We ran DFT (PBE) on YScN2 (P4/mmm) and found that its GH is 132.6 GPa, its modulus of elasticity (Hill average) is 317.1 GPa, its elastic constant C11 is 351.3 GPa, its elastic constant C12 is 78.08 GPa, its elastic constant C13 is 89.62 GPa and its elastic constant C33 is 345.9 GPa.
When monoclinic ordered Sc0.5Al0.5N (C2/m) ((001)-plane biaxial strain: +2%) is calculated with DFT (PBEsol), the a is 10.23 Å, the b-axis lattice constant is 3.085 Å, the length of lattice vector c is 5.215 Å, the density ρ is 4.099 g/cm3, the average nearest-neighbor distance is 2.091 Å and the distance from scandium to the closest atom in its first coordination shell is 2.114 Å.
We ran revPBE on trigonal Mn2NiS2Se (P3m1) ((11-20)-plane biaxial strain: +2%) (remark: doubtful) and found that its magnetization M is 1.29 μB/atom.
When BrCsI2Sn perovskite (P4/mmm) is calculated with PET-MAD-S 1.6 (machine-learned potential), the lowest zone-center optical phonon frequency (negative if imaginary) is 11.49 1/cm.
When monoclinic Ge4O8SiW (P2/m) is calculated with DFT (PBEsol), the mean atomic volume is 12.9 Å3/atom.
As measured, PdS2 (Pbca) has a volume of 18.99 Å³/atom (diffraction). We ran PBE+D3(BJ) on trigonal palladium disulfide (P-3m1) and found that its mean atomic volume is 16.6 Å3/atom.
We ran DFT (PBE) on monoclinic CO6Si2 (C2) (-1% [010] uniaxial strain) and found that its me* is 0.53 m_e.
We ran DFT (PBEsol) on zinc-blende HgSe (F-43m) (+2.4% biaxial strain in the (111) plane, other dimensions held) and found that its strain energy is 10.69 meV/atom and its ⟨σ∥⟩ (tension positive) is 2.540 GPa.
We ran PET-OMAD-S (machine-learned potential) on rhombohedral C5GeSi5Sn (R3) (remark: without LO-TO splitting) and found that its highest-frequency Γ mode without LO–TO splitting is 779 1/cm.
We ran PET-OMat-S (machine-learned potential) on Heusler AlTiZr2 (remark: not the ground state) and found that its mean atomic volume is 19.9 Å3/atom.
We ran DFT (PBE) on orthorhombic ordered Zr0.5Ti0.5Si (Pmm2) (at a pressure of 5 GPa) and found that its mean atomic volume is 15.7 Å3/atom.
We ran DFT (PBEsol) on trigonal Al3CoCu (P3m1) and found that its a is 4.040 Å, its length of lattice vector c is 4.896 Å, its density ρ is 4.882 g/cm3, its average nearest-neighbor distance is 2.410 Å, its distance from aluminum to the closest atom in its first coordination shell is 2.376 Å and its distance from aluminum to the furthest atom in its first coordination sphere is 3.070 Å.